formula; space group; system; theory; result; experimental value
TiSiO4; P-3m1; -; DFT-PBE; orientationally averaged effective hole mass (harmonic average) 1.138 m_0; -
Sn2PbSi; Pmm2; -; LAK; atomic volume 35 A^3/atom; -
L10 NiFe; P4/mmm; -0.5% biaxial strain in the (001) plane; CHGNet 0.3.0 (machine-learned potential); lowest zone-center optical phonon frequency (negative if imaginary) 131.2 cm⁻¹; -
Zr3TiO8; Pmm2; -; DFT-PBEsol; E_f -3.4 eV per atom; -
Cu2WS4; P-42m; (001) biaxial strain, ε = -3%; PBE0; calculated bandgap 2.8 eV; Cu2WS4 (I-42m): optical gap = 2.1 eV (roughly, at an unstated temperature, by diffuse reflectance, on a powder)
HfTiS2Se2; -; nanosheet; SCAN; valence band maximum below the vacuum level 5.9 eV; -
Li2TaNbO6; C2/m; -; DFT-PBE; "density 5.077 g/cm³; average nearest-neighbor distance ⟨dNN⟩ 1.982 angstrom; cell length a 5.099 angstrom; lattice parameter b 9.726 angstrom; unit-cell parameter c 10.29 angstrom; cell angle beta (conventional cell) 100.4 deg"; -
VNbCB; R3m; +3% strain along [0001], no Poisson relaxation; DFT-PBE; "electronic density of states near the Fermi level (within about 0.2 eV) 0.510 states/eV per atom; mean Fermi speed 3.484 10⁵ m/s; strain energy 11.45 meV per atom; uniaxial normal stress (compression negative) 12.02 GPa"; -